Simulation summary

Formula, Symmetry, Method, Cell volume per atom [Å³ per atom], experiment
tetragonal Bi2GeTe4, "I-4m2, No. 119", rev-vdW-DF2, 33.5, Bi2GeTe4 (R-3m): volume 29.61 Å³/atom (diffraction)
cubic lithium bismuthide, "Fm-3m, No. 225", DFT-r2SCAN, 19.0, -
tetragonal CGe4, "I-4m2, No. 119", GFN1-xTB (tight binding), 19.2, -
tetragonal PtFe intermetallic, "P4/mmm, No. 123", PET-OMat-S (machine-learned potential), 13.8, -